Calculated properties

Task: estimate the PBEsol result for MnNb4 (I4/m).
Answer: atomic volume 16 Å³/atom

Q: What does OFR2 give for B2 InRh?
A: The atomic volume is 16 Å³/atom.
Measurements on it find a volume of 16.32 Å³/atom (diffraction).

Task: estimate the PBEsol result for alpha-PbO2-type SnO2 ((001) plane strained biaxially by +0.8%).
Answer: atomic volume 12 Å³/atom
Experiment gives unstrained SnO2 (P42/mnm) a volume of 11.97 Å³/atom (diffraction).

Q: What does r2SCAN give for SrCa2O3 (P-3m1) (at 6 GPa)?
A: The atomic volume is 14 Å³/atom.

Task: estimate the HSE12+SOC result for PbZnBa2 (Fm-3m).
Answer: atomic volume 38 Å³/atom

Task: estimate the HSE06 result for In2Al2P3As (R3m) (+1.5% biaxial strain in the (0001) plane).
Answer: atomic volume 24 Å³/atom

Q: What does r2SCAN give for Ni2Rh3CoAl2 (Fmmm) (remark: doubtful)?
A: The atomic volume is 12 Å³/atom.

Q: What does LDA give for K2BeO2 (I4/mmm)?
A: The atomic volume is 17 Å³/atom.

Q: What does TM give for Cd3Be3Se4Te2 (P3m1)?
A: The atomic volume is 24 Å³/atom.

Q: What does PBEsol give for MgPb2S3 (P-3m1)?
A: The atomic volume is 23 Å³/atom.

Q: What does WC give for Nb5C2N3 (P-6m2)?
A: The atomic volume is 11 Å³/atom.

Task: estimate the r2SCAN result for Hf2Ge (I4/mcm) (+1% uniaxial strain along [110]).
Answer: atomic volume 19 Å³/atom

Task: estimate the revTPSS result for GaCuBe2Se4 (I-42m).
Answer: atomic volume 19 Å³/atom

Task: estimate the PBEsol result for Co2CsP2 (I4/mmm) (uniaxial strain ε = +1.6% along [001]).
Answer: atomic volume 19 Å³/atom

Q: What does LDA give for ordered K2NaP0.5As0.5 (P-6m2)?
A: The atomic volume is 29 Å³/atom.

Q: What does LAK give for AlAuTe2 (I-42d)?
A: The atomic volume is 31 Å³/atom.